crystal & space group & case & method & remark & result & measured \\
\hline
monoclinic ordered AgTe₀.₅S₀.₅ & Pc, No. 7 & neutral sulfur monovacancy (V_S), 32-atom cell & DFT-r2SCAN & - & calculated widest gap near the Fermi level 0.681 eV; calculated gap between filled and empty levels 0.681 eV & - \\
monoclinic Ga₄O₇Sr & C2/c, No. 15 & zinc dopant on a gallium site (Zn_Ga) (site 1 of 2), 1 in 8 & PBE0 & - & calculated widest gap near the Fermi level 2.633 eV; calculated gap between filled and empty levels 1.463 eV; net spin moment of the cell 1 μB; largest spin moment on one atom 0.657 μB & - \\
orthorhombic Mg₂O₇SrTi₂ & Imm2, No. 44 & neutral oxygen self-interstitial (Oᵢ), 24-atom cell & DD-r2SCANH & - & calculated widest gap near the Fermi level 4.664 eV; calculated gap between filled and empty levels 4.664 eV & - \\
ordered PtS₁.₅Se₀.₅ & - & neutral sulfur antisite on the selenium site (S_Se) in a sheet, 36-atom cell & DFT-HSE06 & - & calculated widest gap near the Fermi level 2.453 eV; calculated gap between filled and empty levels 2.453 eV & - \\
monoclinic MgO₈Ta₂Ti & C2, No. 5 & - & SCAN+rVV10 & - & calculated widest gap near the Fermi level 3.402 eV; calculated gap between filled and empty levels 3.402 eV & - \\
Sr2SiO4 & Fddd & Ga substituting for Si, 1 in 6 & DFT-PBEsol & - & calculated widest gap near the Fermi level 3.890 eV; calculated gap between filled and empty levels 0.000 eV & - \\
y-O₇Si₂Y₂ & - & lutetium dopant on an yttrium site (Lu_Y), 1 in 8 & revPBE0 & - & calculated widest gap near the Fermi level 7.929 eV; calculated gap between filled and empty levels 7.929 eV & - \\
HfSn2S3Se3 & R3 & - & r2SCAN0 & - & calculated widest gap near the Fermi level 2.060 eV; calculated gap between filled and empty levels 2.060 eV & - \\
monoclinic Al₂O₃ & Pm, No. 6 & - & WC & - & calculated widest gap near the Fermi level 4.441 eV; calculated gap between filled and empty levels 4.441 eV & Al2O3 (sapphire, R-3c): band gap = 9.0 eV (300 K) \\
monoclinic Al₂CaO₄ & P2₁/m, No. 11 & hydrogen dopant on an oxygen site (H_O) (site 3 of 4), 6.25% H & DFT-HSE06 & - & calculated widest gap near the Fermi level 5.418 eV; net spin moment of the cell 1 μB; largest spin moment on one atom 0.083 μB & - \\
rhombohedral Cl₆In₂NaSc & R3, No. 146 & tellurium dopant on a chlorine site (Te_Cl) (next to 1 Na and 1 Sc), 1 in 18 & DFT-HSE06 & doubtful: the run may have ended in a false, metastable or unconverged electronic or spin state & calculated widest gap near the Fermi level 2.001 eV; net spin moment of the cell 0.000 μB; largest spin moment on one atom 0.000 μB & - \\
monoclinic O₅VY₂ & C2/c, No. 15 & - & HISS & - & calculated widest gap near the Fermi level 4.037 eV; calculated gap between filled and empty levels 4.037 eV; largest spin moment on one atom 0.781 μB & - \\
trigonal Al₄AsIn₂P₅ & P3m1, No. 156 & - & LC-ωPBE & - & calculated widest gap near the Fermi level 6.808 eV; calculated gap between filled and empty levels 6.808 eV & - \\
monoclinic LaNi₂O₄ & C2/c, No. 15 & - & r2SCAN+rVV10 & - & calculated widest gap near the Fermi level 0.282 eV; calculated gap between filled and empty levels 0.000 eV & - \\
rhombohedral AgAlS₂ & R-3m, No. 166 & copper dopant on a silver site (Cu_Ag), 7.69% Cu & EV93 & - & calculated widest gap near the Fermi level 2.176 eV; calculated gap between filled and empty levels 2.176 eV & undoped AgAlS2 (I-42d): band gap = 3.13 eV (single crystal, room-temperature gap) \\
rhombohedral CaHfN₂ & R-3m, No. 166 & phosphorus dopant on a nitrogen site (P_N), 1 in 14 & HISS & - & calculated widest gap near the Fermi level 1.666 eV; calculated gap between filled and empty levels 1.666 eV & - \\